First-principles data

PBE0@PBE run on Sb2STe2, ultrathin sheet, +1.2% in-plane biaxial strain finished: calculated direct gap E_g,dir = 2.015 eV
DFT-LDA run on PbCdSe2 (Cm) finished: calculated direct gap E_g,dir = 1.088 eV
HSE06@PBE run on Ga2TeSe (R3m, rhombohedral), (0001) in-plane biaxial strain of -1.5%, no out-of-plane cell relaxation (remark: doubtful: the step to a band edge, which was taken from another method's bands, may not hold here) finished: calculated direct gap E_g,dir = 0.937 eV [observed: GaTe0.5Se0.5 (alloy, monoclinic, C2/m): band gap 1.8 eV (nanostructure, photoluminescence)]
HSE06@PBE run on K2TaNbO6 (P4/mmm, tetragonal), (001) plane strained biaxially by +1% finished: calculated direct gap E_g,dir = 3.814 eV
PBEsol0 run on Ga4TeSe2S (P3m1, trigonal) finished: calculated direct gap E_g,dir = 1.757 eV
DFT (PBE) run on ZnCdCo4O8 (F-43m, cubic) finished: calculated direct gap E_g,dir = 0.667 eV
HSEsol run on La2SiGeO7 (Cm, monoclinic) finished: calculated direct gap E_g,dir = 5.971 eV
HSE06 hybrid DFT run on GeBiSbTe4, sheet, -1% uniaxial strain in its plane, at right angles to a shortest lattice vector finished: calculated direct gap E_g,dir = 0.816 eV